Simulation summary

With PET-OMat-S (machine-learned potential), we obtain for zinc-blende CdSe [F-43m] (+0.75% biaxial strain in the (111) plane) (remark: without LO-TO splitting) a highest zone-center phonon frequency of 153 cm⁻¹. In experiments on unstrained CdSe (zincblende, F-43m), the zone-centre TO phonon is 169 cm⁻¹ (300 K).

With PET-OMat-S (machine-learned potential), we obtain for Zr<sub>2</sub>W<sub>2</sub>C<sub>3</sub> [R3m] (+0.5% biaxial strain in the (0001) plane) a volume of 13 Å³ per atom.

Calculations on InGa<sub>3</sub>Al<sub>2</sub>N<sub>6</sub> [P3m1] with PET-MAD-S 1.6 (machine-learned potential) yield an elastic constant C44 of 81.31 GPa.

With PBE, we obtain for rhombohedral BaTiO<sub>3</sub> (+0.8% biaxial strain in the (0001) plane) an energy relative to the unstrained cell of 1.309 meV/atom and a mean in-plane stress, positive in tension of 2.095 GPa.

Calculations on BiNaCs2I6 [Fm-3m] (+1.5% biaxial strain in the (111) plane, other dimensions held) with r²SCAN yield a computed smallest direct gap of 2.793 eV.

With PBE, we obtain for ordered Hg<sub>0.5</sub>Zn<sub>0.5</sub>Te [P-4m2] (-4.5% uniaxial strain along [001]) a lattice constant a of 4.593 Å, a lattice constant c of 6.143 Å, a density of 6.677 g/cm³, a mean distance to the nearest neighbour of 2.726 Å, a shortest distance from Te to its first shell of neighbours of 2.688 Å and a longest distance from Te to its first shell of neighbours of 2.843 Å.

Calculations on TiC<sub>3</sub>O<sub>8</sub> [Cmmm] with PBE (remark: doubtful) yield a hole mass (harmonic mean over directions) of 0.828 m_e.

Calculations on Ge<sub>2</sub>SiN<sub>4</sub> [R3m] with PET-OMAD-S (machine-learned potential) yield a volume of 9 Å³ per atom.

Calculations on simple cubic Bi [Pm-3m] with PBEsol yield a volume of 33 Å³ per atom. Experimentally, Bi (R-3m) has a volume of 35.38 Å³/atom (diffraction).

Calculations on Zn5SSe2Te2 [R3m] with Stillinger-Weber (force field) yield an elastic constant C44 of 29.04 GPa.

Calculations on AlB<sub>5</sub>N<sub>4</sub>P<sub>2</sub> [Cm] with r²SCAN yield a volume of 11 Å³ per atom.

Calculations on a freestanding sheet of BiSbSe<sub>3</sub> (-1.2% biaxial strain in its plane) with HSE06 yield a computed band gap of 1.3 eV.

Calculations on InGaPSb [Pmm2] (-1.6% biaxial strain in the (001) plane) with CHGNet 0.3.0 (machine-learned potential) (remark: doubtful: it relaxed to a cell whose proportions differ from the given one's by over 8%) yield a volume of 27 Å³ per atom.

With PBE+D3(BJ), we obtain for In2SeS [R3m] a bulk modulus of 29 GPa.

Calculations on SrHfO<sub>3</sub> [P4/mbm] (-3% biaxial strain in the (110) plane) with PBEsol (remark: doubtful) yield an energy relative to the unstrained cell of 32.93 meV/atom.

Calculations on MnCo<sub>3</sub> [P-6m2] with LDA yield a net magnetic moment of 0.4 μB per atom. Experiment gives Co0.75Mn0.25 (alloy, Fm-3m) a saturation moment per atom of 0.5 μB (magnetisation).

With PET-OMAD-S (machine-learned potential), we obtain for ordered AlP<sub>0.75</sub>As<sub>0.25</sub> [Cm] a volume of 21 Å³ per atom.

Calculations on Ba3SrMn2O6 [Cc] with PBE+U yield a largest spin moment on one atom of 4.440 μB.

With PBEsol, we obtain for LiCs2SbI6 [Fm-3m] (-0.75% biaxial strain in the (001) plane) (remark: without LO-TO splitting) a highest zone-center phonon frequency of 216 cm⁻¹.

With PBEsol, we obtain for SnO2 [P3121] a mean electron effective mass of 0.32 electron masses. Measurements on SnO2 (P42/mnm) find an electron mass of 0.3 m_e (density-of-states).

With PBEsol, we obtain for PbSnSSe [Pmm2] (-3% uniaxial strain along [001]) a volume of 26 Å³ per atom.

With rev-vdW-DF2, we obtain for CaYAsS [P4/mmm] a formation energy of -1.9 eV per atom.

With r²SCAN, we obtain for TiMo [C2/m] a shortest distance from Mo to another atom of 2.559 Å.

With PBEsol, we obtain for Sn<sub>4</sub>Ge<sub>3</sub> [C2/m] a density of states within about 0.2 eV of the Fermi level of 0.470 states/eV per atom.

With PBE, we obtain for MnAu<sub>2</sub> [I4/mmm] (at 5 GPa) (remark: without LO-TO splitting) a highest zone-center phonon frequency of 189 cm⁻¹.

Calculations on KMgSb [P4/nmm] (-3% biaxial strain in the (001) plane) with PET-MAD-S 1.6 (machine-learned potential) yield a volume of 31 Å³ per atom. Experimentally, unstrained KMgSb (P4/nmm) has a volume of 31.65 Å³/atom (diffraction).

With r²SCAN+D3(BJ), we obtain for Sc<sub>3</sub>InAl<sub>2</sub>N<sub>6</sub> [Cm] (+0.75% biaxial strain in the (001) plane) (remark: doubtful) a hole mass (harmonic mean over directions) of 0.672 m_e.

Calculations on As<sub>3</sub>Se<sub>2</sub>S [P-3m1] (at 20 GPa) with PBE+D3(BJ) yield a density of states within about 0.2 eV of the Fermi level of 0.416 states/eV per atom.

Calculations on AgGaOSe [Pmm2] with PBE+D3(BJ) yield a density of 5.821 g/cm³, a mean distance to the nearest neighbour of 2.205 Å, a lattice constant a of 3.064 Å, a lattice constant b of 3.897 Å, a lattice constant c of 6.512 Å and a mean distance from the Ga site to its 2 nearest neighbours of 1.899 Å.

With rev-vdW-DF2, we obtain for HfMo<sub>2</sub>Se<sub>6</sub> [P-3m1] a density of states within about 0.2 eV of the Fermi level of 0.391 states/eV per atom.

With PBEsol, we obtain for FeMnSSe [R3m] (-1.2% biaxial strain in the (10-10) plane) a volume of 14 Å³ per atom.

Calculations on Al2AsSb [R3m] (+0.75% biaxial strain in the (0001) plane) with LDA yield a volume of 26 Å³ per atom.